First-principles data

tetragonal FeMn4 in I4/m, #87 by SevenNet-l3i5 (machine-learned potential) (remark: doubtful: it relaxed to a cell whose proportions differ from the given one's by over 8%) → volume 11 Å³ per atom
Hf4Au2AlIn in P4/mmm, 1 + 1 superlattice by DFT (PBEsol) → volume 19 Å³ per atom
tetragonal Al2NbTi in P4/mmm, #123, 1/1 SL by HSE06 hybrid DFT → volume 16 Å³ per atom
Sb in I41/amd by PBEsol+D3(BJ) → volume 27 Å³ per atom; vs observed: Sb (R-3m): volume = 30.14 Å³/atom (diffraction)
orthorhombic AuF2 in Immm, #71 by rev-vdW-DF2 → volume 16 Å³ per atom
monoclinic SnPbTeSe in Pm, #6, 1/1 SL by HSE06 hybrid DFT → volume 32 Å³ per atom
TaNbAu6Zn4 in P4/mmm, 1 + 1 superlattice by r2SCAN meta-GGA → volume 16 Å³ per atom
monoclinic Zn2Mg2S2SeTe in Pm, #6, 2/2 SL by AM05 → volume 25 Å³ per atom